Computed values

NiAg₃La₂ (Pmm2, orthorhombic)
functional: r2SCAN+rVV10
calculated band gap: 0.00 eV

Nb₃HfN₂ (P4mm, tetragonal), keeping the HfW₃N₂ lattice
functional: DFT-r2SCAN
bulk modulus: 313 GPa

TiIr (P4/mmm)
functional: DFT-PBEsol
D(E) averaged from about 0.2 eV below to about 0.2 eV above E_F: 0.979 states/eV per atom
average Fermi velocity: 4.312 10⁵ m/s

Ni₇Ca₃SiGe (R3̄m, rhombohedral), R3̄m-ordered, unlike-pair fraction 100%
functional: DFT-PBEsol
atomic volume: 14.5 Å3/atom

CrNb₂Ta₃C₆ (P3m1, trigonal), uniaxial [11̄00] strain of -1.5%
functional: PBEsol+DMFT
largest screened d-shell local moment in the paramagnetic phase: 1.295 Bohr magnetons
largest equal-time local magnetic moment of any d shell: 2.220 Bohr magnetons
QP mass enhancement: 2.303

Al₂In₂As₃Sb (R3m, rhombohedral)
functional: DFT-PBEsol
atomic volume: 27.0 Å3/atom

NbMoCo10 (R-3)
functional: DFT-PBEsol
formation energy from the elements: 0.01 eV per atom

HfSbS₄ (C2/m, monoclinic)
functional: vdW-DF2
formation energy from the elements: -0.98 eV per atom

Bi₂U (P4/nmm, tetragonal)
functional: DFT-PBEsol
remark: not the ground state
D(E) averaged from about 0.2 eV below to about 0.2 eV above E_F: 2.939 states/eV per atom
spin polarization near the Fermi level: 84.66 %
G_Hill: 26.11 GPa
Hill Young's modulus E_H: 69.84 GPa
c11: 102.0 GPa
c12: 87.52 GPa

Cu₂Ta (I4/mmm, tetragonal)
functional: optB88-vdW
formation energy from the elements: 0.10 eV per atom

T′-CuLa₂O₄ (I4/mmm, tetragonal)
functional: DFT-r2SCAN
atomic volume: 14.3 Å3/atom
observed: CuLa2O4 (Cmce): volume = 13.58 Å³/atom (diffraction)

Be₂GeSiAs₄ (P1, triclinic)
functional: DFT-HSE06
E − E(I4̄ ordering): 35.44 meV atom⁻¹

PtVS₂Te₂ (P2/m, monoclinic), keeping the NbPtS₂Te₂ lattice
functional: vdW-DF-cx
D(E) averaged from about 0.2 eV below to about 0.2 eV above E_F: 0.706 states/eV per atom
spin polarization near the Fermi level: 41.43 %
highest spin magnetic moment among all atomic sites: 1.267 Bohr magnetons

Ga₄CuPd₃La₂ (P4̄m2, tetragonal), uniaxial [100] strain of -2.4%
functional: PET-OMAD-S (machine-learned potential)
E_strain: 1.065 meV atom⁻¹
σ_uniaxial (tensile > 0): -0.789 GPa

TaP (Cmcm, orthorhombic)
functional: DFT-r2SCAN
D(E) averaged from about 0.2 eV below to about 0.2 eV above E_F: 0.407 states/eV per atom
average Fermi velocity: 5.468 10⁵ m/s

Al₆Mn₅ (Immm, orthorhombic)
functional: r2SCAN+rVV10
formation energy from the elements: -0.28 eV per atom

Fe₂Sr₃O₅ (Cmmm, orthorhombic)
functional: DFT-HSE06
highest spin magnetic moment among all atomic sites: 3.647 Bohr magnetons
observed: Fe2Sr3O5 (Immm): ordered moment = 2.76 μB (for Fe, 1.4 K, neutron powder diffraction)

NiMn₅ (Amm2, orthorhombic), uniaxial [010] strain of +3%
functional: MEAM (force field)
E_strain: 4.027 meV atom⁻¹
σ_uniaxial (tensile > 0): 3.333 GPa

WCa₃O₆ (Fm3̄m, cubic), at p = 3 GPa
functional: B3LYP
calculated min. direct gap: 4.638 eV

ZrCdSi₂O₇ (C2, monoclinic)
functional: HLE16
remark: doubtful
CBM effective mass: 3.19 m₀

Al₈V (I4/mmm, tetragonal)
functional: SevenNet-0 (machine-learned potential)
atomic volume: 15.7 Å3/atom

Ce2PdGe (P21/m)
functional: DFT-r2SCAN
D(E) averaged from about 0.2 eV below to about 0.2 eV above E_F: 1.304 states/eV per atom
spin polarization near the Fermi level: 64.07 %
highest spin magnetic moment among all atomic sites: 0.942 Bohr magnetons

HgPbTe₂ (C2/m, monoclinic), ordered variant in R3̄m
functional: OFR2
D(E) averaged from about 0.4 eV below to about 0.4 eV above E_F: 0.339 states/eV per atom

RuV₂ (P3̄m1, trigonal)
functional: DFT-r2SCAN
formation energy from the elements: -0.37 eV per atom

MgLa2SiO6 (R-3)
functional: DFT-HSE06
calculated band gap: 5.60 eV

Ga₂In (I4/mmm, tetragonal)
functional: DFT-PBEsol
D(E) averaged from about 0.2 eV below to about 0.2 eV above E_F: 0.413 states/eV per atom
average Fermi velocity: 13.45 10⁵ m/s

AgCu2GaS4 (Pmn21)
functional: PET-OMAD-S (machine-learned potential)
atomic volume: 18.8 Å3/atom

ZnHg₄S₄Se (R3m, rhombohedral), keeping the Cd₄ZnS₄Se lattice
functional: vdW-DF-C09
calculated band gap: 0.00 eV

Sn₃NiRu₂ (Cmmm, orthorhombic)
functional: DFT-PBEsol
bulk modulus: 151 GPa

VWMo₂Se₅Te₃ (Pm, monoclinic), at p = 1.5 GPa
functional: rev-vdW-DF2
remark: doubtful: the average over energy may be far from the value at the Fermi level itself, and can even change the other way
D(E) averaged from about 0.4 eV below to about 0.4 eV above E_F: 0.444 states/eV per atom

CuRh₂ScB (P4/mmm, tetragonal)
functional: PET-OMat-S (machine-learned potential)
G_Hill: 50.43 GPa
Hill Young's modulus E_H: 137.6 GPa
c11: 336.4 GPa
c12: 124.3 GPa
c13: 75.80 GPa
c33: 306.5 GPa

PtCoMg₄Ba₂ (Pm, monoclinic)
functional: SOGGA11
net magnetization: 0.08 μB/atom